Calculated properties

Calculations on an isolated sheet of hexagonal MoTe2 (3-layer-thick film) with PBEsol yield a conduction band minimum below the vacuum level of 4.00 eV. When MoTe2 (P63/mmc) is measured, the electron affinity is 4.14 eV (film, 5.6 nm, UPS valence edge combined with the Tauc gap). With AM05, we obtain for a neutral C vacancy (6-fold site) in Ga4C3 [R-3m] (28-atom cell) a calculated E_gap (HOMO-LUMO) of 0.000 eV. With PW91, we obtain for the (110) surface of TlIn [Imma] (8.4 Å film) (remark: doubtful) a near-Fermi-level density of states (DOS, window half-width ≈ 0.2 eV) of 0.607 states/eV per atom. With PBEsol, we obtain for the Ti3CN2 (10-10) surface [P-3m1, No. 164] (10.4 Å thin film) a nearest-neighbor distance averaged over all atoms of 2.005 Å, a slab thickness between the outermost nuclei of 9.131 Å and a minimum distance between any two atoms of 1.882 Å. Calculations on the hexagonal La2O3 (0001) surface (12.4 Å thin film) with vdW-DF2 yield an IP of 5.87 eV. With PET-OMat-S (machine-learned potential), we obtain for an isolated sheet of GeWTe3 a formation enthalpy of 0.18 eV/atom. With LDA, we obtain for Y3In3AlGaN8 [Cm, No. 8] an average nearest-neighbor distance around Al (CN = 6) of 2.153 Å and an average nearest-neighbor distance around Ga (CN = 6) of 2.222 Å. Calculations on ordered ScGe2Ta0.5Nb0.5O8 [C2, No. 5] with SevenNet-l3i5+D3(BJ) (machine-learned potential) yield a speed of sound (shear waves, polycrystal) of 3.436 km/s and a Debye characteristic temperature from elastic data of 530.2 K. With PBE, we obtain for the LiH (1 1 0) surface [Fm-3m, No. 225] (9.8 Å thin film) an E_surf of 0.72 J/m^2. Calculations on neutral antisite Ga on the Au sublattice in fluorite-type AuGa2 (gallium-rich, 24 atoms/cell) with r2SCAN yield a formation energy of 0.10 eV. With PBE, we obtain for MnSi2 [I4/mcm, No. 140] a near-Fermi-level density of states (DOS, window half-width ≈ 0.2 eV) of 0.621 states/eV per atom. Calculations on ScNbS4 [P2/m, No. 10] with PBE+D3(BJ) yield a volume per atom of 19.8 Å^3/atom. Calculations on ε-Ag3Sn [Pmmn, No. 59] with PBE yield a unit cell dimension a of 4.877 Å, a b of 6.058 Å and a cell parameter along the c axis of 5.258 Å. Experiment gives Ag3Sn (Pmmn) a = 2.99, c = 4.81 Å (on the paper's own axes). Calculations on Y4Bi2NbSbO14 [C2/m, No. 12] with PBE (remark: doubtful: the cell and its end members may not have kept one structure) yield a mixing energy relative to Y2BiSbO7 and Y2BiNbO7 in the Imma structure of -1.164 meV per atom. With PBE+D3(BJ), we obtain for VSn2S3Se3 [Cm] a total magnetic moment per atom of 0.11 μ_B/atom. Calculations on Ga substituting for Si in wurtzite SiGe [P63mc] (25% Ga) with PBEsol yield a unit cell dimension a of 3.904 Å, a cell parameter along the c axis of 6.618 Å, a ⟨dNN⟩ (dopant site, 4-fold coordination) of 2.480 Å and a per-atom volume change ΔV/V0 of 1.933 %. With PBE, we obtain for CoNiB [Fmmm, No. 69] a maximum site-projected spin moment of 0.656 μB. With PET-OMat-S (machine-learned potential), we obtain for a neutral missing Ti atom (site 3 of 3) in Ti5SnN6 [C2/m, No. 12] (supercell size: 24 atoms, reference: pure elements) a formation energy of 2.28 eV. With r2SCAN+rVV10, we obtain for the ordered Sn0.5Ge0.5S0.5Se0.5 (11-20) surface [R3m, No. 160] (8.0 Å thin film) a calculated smallest valence-to-conduction band gap at the same k-point of 1.303 eV. Calculations on the α-GeTe (11-20) surface [R3m, No. 160] (10.4 Å thin film) with PBEsol yield a calculated E_gap of 0.62 eV. In experiments on bulk GeTe (R3m), the optical gap is 0.5 eV. Calculations on the TiNbN2 (0 0 1) surface [I41/amd, No. 141] (4.3 Å thin film) with r2SCAN yield a near-Fermi-level density of states (DOS, window half-width ≈ 0.2 eV) of 0.598 states/eV per atom. With HSE06, we obtain for the ordered Zr0.5Ti0.5O2 (1 0 0) surface [P21, No. 4] (9.9 Å thin film) a calculated E_gap of 4.05 eV. In the lab, bulk Zr0.5Ti0.5O2 (alloy, Pbcn) shows a band gap of 3.65 eV (diffuse reflectance at room temperature). With PBEsol, we obtain for an isolated sheet of WRe2S6 a formation enthalpy of -0.52 eV/atom. Calculations on the (11-20) surface of wurtzite InN [P63mc] (7.1 Å film) with PBEsol yield an IP of 5.43 eV.